Calculated properties

* TiB<sub>12</sub> (311) surface (Fm-3m): r2SCAN+rVV10 (remark: perhaps lowered by a distortion) surface energy 2.69 J/m2
* SrAu<sub>2</sub>O<sub>4</sub> (I4<sub>1</sub>/a): r2SCAN+rVV10 density 9.37 g/cm³, energy above competing phases -218 meV/atom, cohesive energy 4.28 eV/atom
* DyIrAl (Pnma): r²SCAN (remark: 4f moments left out) net moment 0.00 μB/atom
* ZrNi2Rh (P4/mmm), (111) surface: r²SCAN work function 4.51 eV
* kesterite Ag<sub>2</sub>CdSnSe<sub>4</sub>: r2SCAN+rVV10 net moment 0.00 μB/atom
* LiMgPdSb (F-43m): GGA-PBEsol shear modulus 26 GPa, Young's modulus 70 GPa
* Y<sub>2</sub>AgSe (Cmcm): r²SCAN energy of formation -1.18 eV/atom
* BeAl<sub>2</sub>SiN<sub>4</sub> (110) surface (I-42m): r2SCAN+rVV10 (remark: from the mean of two faces 1.2 eV apart) semilocal electron affinity 2.68 eV, semilocal ionisation energy 6.68 eV
* Ba<sub>2</sub>BiIrO<sub>6</sub> (R-3): r²SCAN energy of formation -1.90 eV/atom
* Ba<sub>3</sub>In<sub>2</sub>O<sub>6</sub> (I4/mmm): r2SCAN with spin-orbit coupling band gap with spin-orbit coupling in r2SCAN 1.38 eV; vs experiment: band gap = 2.8 eV (tetragonal, powder)
* CdZn<sub>7</sub>O<sub>8</sub> (10-10) surface (P3m1): the study of adsorption in HSE06 (starting from r2SCAN's structures) adsorption energy of H by HSE06 -0.45 eV
* InGa<sub>2</sub>As<sub>3</sub> (Cc), beryllium dopant on a gallium site: the study of a defect (r2SCAN+rVV10, against HSE06's band edges) defect's formation energy in mid-gap, under the growth that favours it -0.03 eV, defect's formation energy in mid-gap on its cheapest site, under the growth that favours it -0.03 eV
* InGaSnTe (Cc): r2SCAN+rVV10 energy of formation -0.18 eV/atom
* Ag2ZnSiTe4 (I-4): DD-r2SCANH with spin-orbit coupling calculated band gap 1.48 eV
* Bi15PdSc16S48 (P1): r²SCAN calculated band gap 0.56 eV
* Sr<sub>6</sub>Si<sub>2</sub>O (P2<sub>1</sub>/c): r²SCAN density 3.51 g/cm³, energy above competing phases 72 meV/atom, cohesive energy 3.46 eV/atom
* Hf<sub>10</sub>In<sub>3</sub>Sb<sub>3</sub> (Fmm2): r2SCAN+rVV10 surface energy of the lowest termination of the easiest face 1.39 J/m², work function of the lowest termination of the easiest face 4.25 eV
* ZnSb2F8 (C2/m), scheme: MBD-FI, parts: layers: HSE06 without dispersion (on r2SCAN+rVV10's structures) exfoliation energy in HSE06 without a dispersion term 4.4 meV/Å²
* chalcopyrite BeSnP<sub>2</sub>, antimony dopant on a tin site: the study of a defect (r2SCAN, against HSE06's band edges) defect's formation energy in mid-gap, under the growth that favours it 1.15 eV
* LuIrCu (Imma): r²SCAN calculated band gap 0.00 eV
* rhombohedral LaOF (R-3m), (0001) surface: r²SCAN surface energy 0.42 J/m2
* BaLaAgTe<sub>3</sub> (Cmcm): r²SCAN bulk modulus 34 GPa
* Co<sub>28</sub>Al<sub>14</sub>Si<sub>28</sub>C (P3), spin-restricted: r²SCAN density 5.54 g/cm³, cohesive energy 4.92 eV/atom, states at Fermi level 0.208 per eV per atom
* Cu<sub>2</sub>AlSe<sub>3</sub> (13-1) surface (Cc): r²SCAN surface energy 0.52 J/m2
* calcium metaniobate (101) surface (Pmma): HSE06, as a correction to r2SCAN (remark: about 0.9 eV less on a face of like energy) electron affinity by HSE06 3.69 eV, ionisation energy by HSE06 at the most stable face 7.39 eV
* Cu<sub>2</sub>CdGeTe<sub>2</sub>S<sub>2</sub> (101) surface (C2): r2SCAN+rVV10 surface energy 0.54 J/m2
* ScRhSi<sub>2</sub> (Pnma): r²SCAN mean energy of a set of vacancies 2.00 eV
* TaNb<sub>6</sub>Au (Pm-3): r²SCAN volume 18.1 Å³/atom
* MgMoN<sub>2</sub> (P6<sub>3</sub>/mmc): HSE06 volume 9.5 Å³/atom; vs experiment: volume = 9.68 Å³/atom (298 K, diffraction)
* ScPd<sub>6</sub>Ga (Cmmm): r²SCAN shear modulus 37 GPa, Young's modulus 103 GPa
* Ca<sub>3</sub>Al<sub>2</sub>P<sub>4</sub> (C2/c): r2SCAN+rVV10 energy of formation -1.19 eV/atom
* LiTiIrAl (110) surface (F-43m): r²SCAN work function 4.15 eV